[r2SCAN meta-GGA] GaSe (I4/mcm), +1.2% uniaxial strain along [110]: calculated smallest direct gap = 0.298 eV; vs experimental value: unstrained GaSe (hexagonal layered): smallest direct gap = 2.2 eV
[PBEsol0] barium tin titanium oxide (Ba2SnTiO6) (P4/mmm): calculated smallest direct gap = 4.147 eV
[AM05] Tl3Br2I (P-6m2), +1% uniaxial strain along [0001]: calculated smallest direct gap = 1.752 eV
[GLLB-SC] thallium cadmium tin telluride (Tl2CdSnTe4) (I-42m): calculated smallest direct gap = 1.204 eV
[LDA (VWN)] PZT 50/50 (Fm-3m): calculated smallest direct gap = 2.431 eV
[GW (G0W0@PBE)] tetragonal hafnium dioxide, -2% biaxial strain in the (001) plane: calculated smallest direct gap = 6.431 eV; vs experimental value: unstrained HfO2 (monoclinic, P21/c): smallest direct gap = 5.61 eV (powder, 300 K, diffuse reflectance)
[rSCAN] potassium tantalum niobium oxide (K2TaNbO6) (P4/mmm), at 4 GPa: calculated smallest direct gap = 2.444 eV
[HSEsol] yttrium hafnium titanium oxide (Y2HfTiO7) (Cm): calculated smallest direct gap = 4.341 eV
[PBE0@PBE] alpha-silicon nitride (P31c): calculated smallest direct gap = 6.898 eV; vs experimental value: optical gap = 5.6 eV (powder, diffuse reflectance edge)
[PBE+D3(BJ)] bismuth trisulfide, freestanding sheet: calculated smallest direct gap = 1.489 eV
[DFT-LDA] zinc-blende ZnO: calculated smallest direct gap = 0.642 eV; vs experimental value: band gap = 3.27 eV (zinc blende)
[GGA-PBEsol] CuIn2PS2 (I-4m2), at 4.5 GPa (remark: doubtful: the gap is so narrow that the bands may be crossed or inverted): calculated smallest direct gap = 0.066 eV